When alpha-strontium aluminate is calculated with HSE, the phonon thermal conductivity in the direction of highest conductivity at 300 K from HSE06 Boltzmann transport calculations is 2.76 W m-1 K-1.
We ran HSE06+D3 on Ge3As2P (C2/m) (temperature: 300) and found that its phonon thermal conductivity in the direction of highest conductivity at 300 K from HSE06 Boltzmann transport calculations is 28.41 W m-1 K-1, its mean lattice contribution to the thermal conductivity at 300 K with all elements monoisotopic (Boltzmann equation, HSE06) is 16.44 W m-1 K-1, its four-phonon scattering rate normalized to the total rate for heat-carrying phonons at 300 K (BTE at the HSE06 level) is 5.1 %, its MFP below which phonons contribute 50% of κ_lat at 300 K (HSE06, BTE) is 79.1 nm, its aa component of the lattice thermal conductivity tensor at 300 K (phonon Boltzmann equation, DFT-HSE06) is 7.16 W m-1 K-1 and its κph,b (300 K, HSE06 BTE) is 28.41 W m-1 K-1.
Measurements on ZnO (wurtzite, P63mc) find a thermal conductivity of 60 W/(m K) (in the basal plane). We ran HSE on ZnO (F-43m) (temperature: 300) and found that its phonon thermal conductivity in the direction of highest conductivity at 300 K from HSE06 Boltzmann transport calculations is 59.70 W m-1 K-1, its mean lattice contribution to the thermal conductivity at 300 K with all elements monoisotopic (Boltzmann equation, HSE06) is 66.98 W m-1 K-1, its four-phonon scattering rate normalized to the total rate for heat-carrying phonons at 300 K (BTE at the HSE06 level) is 11.4 %, its MFP below which phonons contribute 50% of κ_lat at 300 K (HSE06, BTE) is 152.6 nm, its aa component of the lattice thermal conductivity tensor at 300 K (phonon Boltzmann equation, DFT-HSE06) is 59.70 W m-1 K-1 and its κph,b (300 K, HSE06 BTE) is 59.70 W m-1 K-1.
We ran HSE on SrGaTaO5 (C2/c) (temperature: 300) and found that its phonon thermal conductivity in the direction of highest conductivity at 300 K from HSE06 Boltzmann transport calculations is 5.88 W m-1 K-1, its mean lattice contribution to the thermal conductivity at 300 K with all elements monoisotopic (Boltzmann equation, HSE06) is 4.57 W m-1 K-1, its four-phonon scattering rate normalized to the total rate for heat-carrying phonons at 300 K (BTE at the HSE06 level) is 7.7 %, its MFP below which phonons contribute 50% of κ_lat at 300 K (HSE06, BTE) is 26.7 nm, its aa component of the lattice thermal conductivity tensor at 300 K (phonon Boltzmann equation, DFT-HSE06) is 4.70 W m-1 K-1 and its κph,b (300 K, HSE06 BTE) is 3.65 W m-1 K-1.
We ran HSE on chalcopyrite silver aluminum selenide (I-42d) (temperature: 300) and found that its phonon thermal conductivity in the direction of highest conductivity at 300 K from HSE06 Boltzmann transport calculations is 1.23 W m-1 K-1, its mean lattice contribution to the thermal conductivity at 300 K with all elements monoisotopic (Boltzmann equation, HSE06) is 1.17 W m-1 K-1, its four-phonon scattering rate normalized to the total rate for heat-carrying phonons at 300 K (BTE at the HSE06 level) is 26.6 %, its MFP below which phonons contribute 50% of κ_lat at 300 K (HSE06, BTE) is 33.3 nm, its aa component of the lattice thermal conductivity tensor at 300 K (phonon Boltzmann equation, DFT-HSE06) is 1.23 W m-1 K-1 and its κph,b (300 K, HSE06 BTE) is 1.23 W m-1 K-1.
When Lu2TiO5 (Ama2) is calculated with HSE, the phonon thermal conductivity in the direction of highest conductivity at 300 K from HSE06 Boltzmann transport calculations is 7.23 W m-1 K-1.
When lead(IV) sulfide (P6_3mc) (temperature: 300) is calculated with HSE06+D3, the phonon thermal conductivity in the direction of highest conductivity at 300 K from HSE06 Boltzmann transport calculations is 5.38 W m-1 K-1, the mean lattice contribution to the thermal conductivity at 300 K with all elements monoisotopic (Boltzmann equation, HSE06) is 4.17 W m-1 K-1, the four-phonon scattering rate normalized to the total rate for heat-carrying phonons at 300 K (BTE at the HSE06 level) is 6.0 %, the MFP below which phonons contribute 50% of κ_lat at 300 K (HSE06, BTE) is 25.4 nm, the aa component of the lattice thermal conductivity tensor at 300 K (phonon Boltzmann equation, DFT-HSE06) is 5.38 W m-1 K-1 and the κph,b (300 K, HSE06 BTE) is 5.38 W m-1 K-1.
When Y2ScN3 (P-3m1) is calculated with HSE, the phonon thermal conductivity in the direction of highest conductivity at 300 K from HSE06 Boltzmann transport calculations is 12.77 W m-1 K-1.
When Ba5Ta4O15 (P-3m1) is calculated with HSE, the phonon thermal conductivity in the direction of highest conductivity at 300 K from HSE06 Boltzmann transport calculations is 3.08 W m-1 K-1.
We ran HSE on Ba4ZrO6 (R-3c) and found that its phonon thermal conductivity in the direction of highest conductivity at 300 K from HSE06 Boltzmann transport calculations is 2.38 W m-1 K-1.
We ran HSE on Sr2OsH6 (Fm-3m) (temperature: 300) and found that its phonon thermal conductivity in the direction of highest conductivity at 300 K from HSE06 Boltzmann transport calculations is 12.74 W m-1 K-1, its mean lattice contribution to the thermal conductivity at 300 K with all elements monoisotopic (Boltzmann equation, HSE06) is 13.00 W m-1 K-1, its four-phonon scattering rate normalized to the total rate for heat-carrying phonons at 300 K (BTE at the HSE06 level) is 15.0 %, its MFP below which phonons contribute 50% of κ_lat at 300 K (HSE06, BTE) is 47.5 nm, its aa component of the lattice thermal conductivity tensor at 300 K (phonon Boltzmann equation, DFT-HSE06) is 12.74 W m-1 K-1 and its κph,b (300 K, HSE06 BTE) is 12.74 W m-1 K-1.
When ZnAlSbTe (R3m) is calculated with HSE, the phonon thermal conductivity in the direction of highest conductivity at 300 K from HSE06 Boltzmann transport calculations is 16.06 W m-1 K-1.
We ran HSE on scheelite-type calcium tungstate and found that its phonon thermal conductivity in the direction of highest conductivity at 300 K from HSE06 Boltzmann transport calculations is 2.41 W m-1 K-1.
When Cu2GeO3 (Cmc2_1) (temperature: 300) is calculated with HSE, the phonon thermal conductivity in the direction of highest conductivity at 300 K from HSE06 Boltzmann transport calculations is 3.25 W m-1 K-1, the mean lattice contribution to the thermal conductivity at 300 K with all elements monoisotopic (Boltzmann equation, HSE06) is 2.47 W m-1 K-1, the four-phonon scattering rate normalized to the total rate for heat-carrying phonons at 300 K (BTE at the HSE06 level) is 25.6 %, the MFP below which phonons contribute 50% of κ_lat at 300 K (HSE06, BTE) is 7.8 nm, the aa component of the lattice thermal conductivity tensor at 300 K (phonon Boltzmann equation, DFT-HSE06) is 3.25 W m-1 K-1 and the κph,b (300 K, HSE06 BTE) is 2.31 W m-1 K-1.
When MgGeTeO6 (P4_2nm) (temperature: 300) is calculated with HSE, the phonon thermal conductivity in the direction of highest conductivity at 300 K from HSE06 Boltzmann transport calculations is 26.32 W m-1 K-1, the mean lattice contribution to the thermal conductivity at 300 K with all elements monoisotopic (Boltzmann equation, HSE06) is 24.09 W m-1 K-1, the four-phonon scattering rate normalized to the total rate for heat-carrying phonons at 300 K (BTE at the HSE06 level) is 2.3 %, the MFP below which phonons contribute 50% of κ_lat at 300 K (HSE06, BTE) is 86.7 nm, the aa component of the lattice thermal conductivity tensor at 300 K (phonon Boltzmann equation, DFT-HSE06) is 21.82 W m-1 K-1 and the κph,b (300 K, HSE06 BTE) is 21.82 W m-1 K-1.
When ZnGa4As4S (R3m) is calculated with HSE, the phonon thermal conductivity in the direction of highest conductivity at 300 K from HSE06 Boltzmann transport calculations is 22.03 W m-1 K-1.
Experimentally, CaMgSiO4 (Pnma) has a thermal conductivity of 3.31 W/(m K) (polycrystal, 98.3% dense, 308 K, steady state on a machined disk). When monticellite (calcium magnesium orthosilicate) (Pnma) (temperature: 300) is calculated with HSE, the phonon thermal conductivity in the direction of highest conductivity at 300 K from HSE06 Boltzmann transport calculations is 6.74 W m-1 K-1, the mean lattice contribution to the thermal conductivity at 300 K with all elements monoisotopic (Boltzmann equation, HSE06) is 6.06 W m-1 K-1, the four-phonon scattering rate normalized to the total rate for heat-carrying phonons at 300 K (BTE at the HSE06 level) is 6.0 %, the MFP below which phonons contribute 50% of κ_lat at 300 K (HSE06, BTE) is 22.9 nm, the aa component of the lattice thermal conductivity tensor at 300 K (phonon Boltzmann equation, DFT-HSE06) is 4.44 W m-1 K-1 and the κph,b (300 K, HSE06 BTE) is 6.74 W m-1 K-1.
When Sr6HfO8 (Fm-3m) (temperature: 300) is calculated with HSE, the phonon thermal conductivity in the direction of highest conductivity at 300 K from HSE06 Boltzmann transport calculations is 4.51 W m-1 K-1, the mean lattice contribution to the thermal conductivity at 300 K with all elements monoisotopic (Boltzmann equation, HSE06) is 4.53 W m-1 K-1, the four-phonon scattering rate normalized to the total rate for heat-carrying phonons at 300 K (BTE at the HSE06 level) is 5.8 %, the MFP below which phonons contribute 50% of κ_lat at 300 K (HSE06, BTE) is 35.6 nm, the aa component of the lattice thermal conductivity tensor at 300 K (phonon Boltzmann equation, DFT-HSE06) is 4.51 W m-1 K-1 and the κph,b (300 K, HSE06 BTE) is 4.51 W m-1 K-1.
When NaPtGaO4 (Imma) (temperature: 300) is calculated with HSE, the phonon thermal conductivity in the direction of highest conductivity at 300 K from HSE06 Boltzmann transport calculations is 33.76 W m-1 K-1, the mean lattice contribution to the thermal conductivity at 300 K with all elements monoisotopic (Boltzmann equation, HSE06) is 24.24 W m-1 K-1, the four-phonon scattering rate normalized to the total rate for heat-carrying phonons at 300 K (BTE at the HSE06 level) is 4.0 %, the MFP below which phonons contribute 50% of κ_lat at 300 K (HSE06, BTE) is 122.1 nm, the aa component of the lattice thermal conductivity tensor at 300 K (phonon Boltzmann equation, DFT-HSE06) is 18.80 W m-1 K-1 and the κph,b (300 K, HSE06 BTE) is 33.76 W m-1 K-1.
When CdZn3S4 (P-43m) is calculated with HSE, the phonon thermal conductivity in the direction of highest conductivity at 300 K from HSE06 Boltzmann transport calculations is 16.43 W m-1 K-1.
When Ga2SbP (I-42d) is calculated with HSE, the phonon thermal conductivity in the direction of highest conductivity at 300 K from HSE06 Boltzmann transport calculations is 28.71 W m-1 K-1.
We ran HSE on GaGeO3 (P-31m) and found that its phonon thermal conductivity in the direction of highest conductivity at 300 K from HSE06 Boltzmann transport calculations is 28.71 W m-1 K-1.
When Cd2SnGeP4 (I-4) is calculated with HSE, the phonon thermal conductivity in the direction of highest conductivity at 300 K from HSE06 Boltzmann transport calculations is 15.85 W m-1 K-1.
When MgS (F-43m) is calculated with HSE, the phonon thermal conductivity in the direction of highest conductivity at 300 K from HSE06 Boltzmann transport calculations is 42.40 W m-1 K-1 and the increase in lattice thermal conductivity on isotopic purification at 300 K (HSE06) is 6.1 %.